When ordered CdS0.8Se0.2 (#160) (pressure: 8 GPa) is calculated with HSE06, the volume is 23 Å³/atom.
When NiAs-type SnCu (P63/mmc) (+1.2% biaxial strain in the (10-10) plane) is calculated with TM, the volume is 18 Å³/atom. As measured, unstrained SnCu (P63/mmc) has a volume of 19.33 Å³/atom (diffraction).